First-principles data

* rhombohedral DyMg3Ni8 (R3m): r2SCAN meta-GGA (remark: 4f moments left out; the magnetic order is undecided) magnetic moment per atom 0.00 μB per atom
* hexagonal ScNb3O6 (P-62m), temperature: 300: r2SCAN meta-GGA largest eigenvalue of κ_lat (r2SCAN, phonon BTE, T = 300 K) 39.98 W m-1 K-1, isotopically pure average lattice thermal conductivity at 300 K (r2SCAN, BTE) 32.10 W m-1 K-1, four-phonon scattering fraction for heat-carrying modes at 300 K from the Boltzmann transport equation with r2SCAN 2.1 %, thermal-conductivity-weighted median phonon mean free path at 300 K from r2SCAN BTE calculations 71.2 nm, aa component of the lattice thermal conductivity tensor at 300 K (BTE with r2SCAN force constants) 39.98 W m-1 K-1, κ_ph(300 K) parallel to b from the Peierls–Boltzmann equation at the r²SCAN level 39.98 W m-1 K-1
* rhombohedral SrSn2Sb2 (R-3m): rev-vdW-DF2 magnetic moment per atom 0.00 μB per atom
* O3-NaCoO2 (R-3m): r2SCAN+U ΔE_f -1.53 eV atom⁻¹
* cubic Ta2WFe (Fm-3m): r2SCAN meta-GGA cell volume per atom 15.6 A^3/atom
* tetragonal Sc2Ti2WIn (P4/mmm), (001) surface: DFT (PBEsol) surface formation energy 1.34 J m⁻²
* Ni6Si2B (P-62m): r2SCAN meta-GGA D_calc 7.73 g/cc, energy of cohesion 5.29 eV atom⁻¹, density of states at the Fermi level 0.414 per eV per atom
* NdPt2B2C (I4/mmm): r2SCAN meta-GGA α²F-weighted log-average phonon energy from r2SCAN 21.5 meV, London magnetic penetration depth of the defect-free crystal from r2SCAN 53 nm, ξ_0 (clean limit, r2SCAN) 30 nm, r2SCAN superconducting gap anisotropy on the Fermi surface 82 %, λ⟨ω²⟩ (r2SCAN) 1400 meV²
* cubic Co9S8 (Fm-3m): r2SCAN meta-GGA (remark: the magnetic order is undecided) magnetic moment per atom 0.00 μB per atom
* cassiterite (SnO2), temperature: 300: Boltzmann equation in PET-MAD, on a structure that the potential relaxed and DFT didn't relative coherence contribution to the lattice thermal conductivity at 300 K (BTE, machine-learned potential) 0.00 %, four-phonon scattering fraction for heat-carrying phonons at 300 K (BTE, MLIP) 4.0 %, mean free path above which phonons carry half of the heat at 300 K (Boltzmann transport, machine-learned potential) 67.4 nm, a-axis lattice thermal conductivity at 300 K (BTE, machine-learned potential) 37.55 W m-1 K-1, BTE-calculated LTC along the b axis at 300 K using a machine-learning force field (MLFF) 37.55 W m-1 K-1, phonon thermal conductivity along the c axis at 300 K from the BTE with an ML potential 59.66 W m-1 K-1; vs observed: thermal conductivity = 55 W/(m K) (rutile, in the basal plane), thermal conductivity = 98 W/(m K) (along c, 300 K)
* trigonal Zr4CN3 (P3m1): r2SCAN meta-GGA cell volume per atom 12.3 A^3/atom
* orthorhombic Mo3C2 (Pmn2_1), (111) surface: r2SCAN meta-GGA surface formation energy 2.66 J m⁻²